Within r2SCAN, against HSE06's band edges, copper-site iron in stannite copper zinc germanium sulfide in No. 121 is found to have a position of the defect's donor level below E_CBM of 0.59 eV and a depth of the defect's deepest level from the nearer band edge of 0.59 eV. Within DFT (r2SCAN), YBi₁₂O₂₀ in No. 197 is found to have a cell volume per atom of 16.1 Å³/atom. Within PBE0, Pb₈Ge₇WF₄₈ in No. 2 is found to have a cell volume per atom of 16.3 Å³/atom. a BeGeP₂(110) slab in No. 122 was studied in the study of adsorption in HSE06 (starting from r2SCAN+rVV10's structures), where its E_ads(H) from HSE06 equals -0.52 eV. Within DFT (r2SCAN), Ca₃La₃(BO₃)₅ in No. 186 is found to have a magnetic moment per atom of 0.00 μB per atom. Within DFT (r2SCAN), Dy₅Si₂BO₁₃ in No. 6 is found to have a formation energy of -3.60 eV/atom. an Y₃Ni₁₉B₁₀(001) slab in No. 12 (non-spin-polarized) was studied in DFT (r2SCAN), where its γ_surf equals 2.35 J m-2. ThTi2O6 in C2/m was studied in TASK, where its theoretical offset of the lowest direct gap above the band gap from the TASK meta-GGA equals 0.26 eV. Within DFT (r2SCAN), PZT 20/80 in No. 35 is found to have a bulk modulus B_0 of 84 GPa. Within DFT (r2SCAN), the (110) surface of Heusler Pd2TiSn in Fm-3m is found to have a work function φ of 4.42 eV. Within r2SCAN+rVV10, cubic perovskite potassium bismuthate is found to have a rigidity modulus of 83 GPa and an E-modulus of 200 GPa. Within DFT (r2SCAN), the (110) surface of Ta3Al in Cmcm is found to have a ΔE_ads of undissociated NH₃ at the r²SCAN level of -1.41 eV. Within r2SCAN+rVV10, a Ti₂SnO₆(10-12) slab in No. 162 is found to have a γ_surf of 1.27 J m-2. Within r2SCAN+rVV10, Ca(SH)Br in No. 186 is found to have a formation energy of -1.52 eV/atom. Within DFT (r2SCAN), a Heusler CuAuZn₂(211) slab in No. 225 is found to have a work function φ of 4.55 eV. LiRhBi₂ in No. 63 was studied in DFT (r2SCAN), where its formation energy equals -0.26 eV/atom. Within r2SCAN+rVV10, half-Heusler LaPdBi is found to have a theoretical band gap of 0.35 eV. Experiment gives it a band gap of 0.05 eV (polycrystal, thermal activation of resistivity above room temperature). Within DFT (r2SCAN), a Lu₃Cu₃Ga₈(001) slab in No. 71 is found to have a γ_surf of 1.19 J m-2. Within derived from HSE06, and from the study of self-trapping (r2SCAN, with the carrier's self-interaction removed), with any spin-orbit correction, Zr₃Sb₄O₁₂ in No. 37 is found to have a theoretical bandgap with any SOC correction, minus the depth of the electron polaron level of 1.02 eV. marcasite-type ruthenium diarsenide in No. 58 was studied in the study of doping limits (r2SCAN, against HSE06's band edges), where its n-type Fermi-level pinning position below the conduction band edge equals -1.03 eV and its p-type pinning level E_pin − E_VBM equals -0.41 eV. LiGaSnSe4 in I-4 was studied in r2SCAN+rVV10, where its formation energy equals -0.76 eV/atom. TbMgAg in No. 189 was studied in DFT (r2SCAN), where its mass density equals 6.87 g cm⁻³, its energy relative to the most stable decomposition products equals -24 meV atom⁻¹ and its density of states at the Fermi level equals 0.75 per eV per atom. a Zr₄Os₂N(111) slab in No. 227 (slab: large) was studied in RPBE, where its O adsorption energy (RPBE) equals -3.027 eV. Aluminum-site tantalum in Al₄SbAs₃ in No. 215 was studied in the study of a defect in HSE06 (with r2SCAN+rVV10's lattice and size correction), where its donor level below the CBM (HSE06) equals 0.52 eV and its HSE06 depth of the defect's deepest level from the nearer band edge equals 0.52 eV.